First-principles data

Sc₃InC in #166 by r2SCAN-L (remark: doubtful: the average over energy may be far from the value at the Fermi level itself, and can even change the other way) => DOS within ~0.4 eV of EF 0.251 states/eV per atom
Au2CuSn3 in P312, neutral Sn interstitial, 36-atom cell by r2SCAN+SOC => DOS within ~0.4 eV of EF 0.341 states/eV per atom
Hf₂ZrMo₃N₆(101̄0) slab in #189, 8.8 Å film by r²SCAN => surface energy γ 2.34 J m-2
rhombohedral LaOF in #166 by GGA-PBEsol => volume 15.5 Å³/atom [observed: volume 15.96 Å³/atom (diffraction)]
CoSn8 in P-62m by PET-OMat-S (machine-learned potential) => elastic stiffness c11 36.04 GPa, elastic stiffness c12 39.97 GPa, elastic stiffness c13 36.83 GPa, elastic stiffness c33 64.80 GPa, elastic stiffness c44 14.86 GPa
Co₂ZrSi₂ in #139, gold at the cobalt position, 1 in 10 by r2SCAN+rVV10 => DOS within ~0.4 eV of EF 0.532 states/eV per atom
UBiTe(1 0 0) slab in #129, 10.9 Å film by GGA-PBEsol => average nearest-neighbor distance 3.082 Å, slab thickness between the outermost nuclei 9.208 Å, shortest interatomic distance 2.991 Å
CoPt₄Ni(1 1 0) slab in #123, 7.7 Å film by HSE => calculated energy gap 0.00 eV
Ca₃Cu₃Zn₈ in #12, neutral vacancy on the copper sublattice (4-fold site), 28-atom cell, from the pure elements by r²SCAN => defect formation energy 0.58 eV
NiNb₂S₆ in #12, neutral sulfur self-interstitial, 27-atom cell, from the pure elements by r²SCAN (remark: doubtful: it includes the strain energy of another functional's geometry) => defect formation energy 1.32 eV
SrAu3Sn2 in C2/m, (110) surface, 9.2 Å film by vdW-DF3-opt1 => DOS within ~0.2 eV of EF 0.349 states/eV per atom
MgZn₇S₇Se in #156, neutral vacancy on the zinc sublattice (site 2 of 7), 48-atom cell by r²SCAN => mean radial displacement of the defect's first coordination shell (positive outward) -0.033 Å, maximum host-atom displacement 0.196 Å
MgInAlO₄ in #8 by r²SCAN => calculated largest energy gap near the Fermi level 3.135 eV, calculated energy separation between the highest filled and lowest empty states 3.135 eV
TiAu, (100) film, about 14 Å thick, with Cu for the outermost Au by vdW-DF => magnetic moment per atom 0.43 μ_B/atom
Ag2BiSbSe4 in Imma, (110) surface, 11.4 Å film by r²SCAN => calculated energy gap 0.87 eV
Fr2TlTaO4 in Imm2, S substituting for O (5-fold site), 3.12% S by HSE => calculated largest energy gap near the Fermi level 4.551 eV, calculated energy separation between the highest filled and lowest empty states 4.551 eV
RbSmSe2 in R-3m, (11-20) surface, 4.3 Å film by r²SCAN => surface energy γ 0.41 J m-2
Pb4Sn4SeTe7 in Cm, neutral Pb vacancy (site 2 of 4), 48-atom cell by HSE => calculated largest energy gap near the Fermi level 0.734 eV, calculated energy separation between the highest filled and lowest empty states 0.000 eV
ordered Cs₁.₅Rb₁.₅Bi(112̄0) slab in #156, 16.1 Å film by GGA-PBEsol => DOS within ~0.2 eV of EF 0.801 states/eV per atom
rock-salt SnTe in Fm-3m, Bi substituting for Te, 1 in 16 by GGA-PBEsol (remark: doubtful) => substitutional energy 0.92 eV
YMn₂Si in #160, neutral vacancy on the silicon sublattice, 32-atom cell, from the pure elements by GGA-PBEsol => defect formation energy 3.03 eV
WPt3CuAg in I4/mmm by OFR2 (remark: doubtful: it includes the strain energy of another functional's geometry) => formation energy from the elements -0.14 eV atom⁻¹
MgGaAlSe₂Te₂ in #1, sulfur at the selenium position (site 2 of 2), 25% S by HSE => cell parameter a 5.942 Å, cell parameter along the b axis 6.051 Å, unit-cell edge length c 6.904 Å, average nearest-neighbor distance at the 3-coordinate dopant site 2.362 Å, ΔV/V (per-atom volumes) -1.468 %
TaGaOCl₄, bromine at the chlorine position in a sheet, 1 in 16 by GGA-PBEsol => substitutional energy 0.34 eV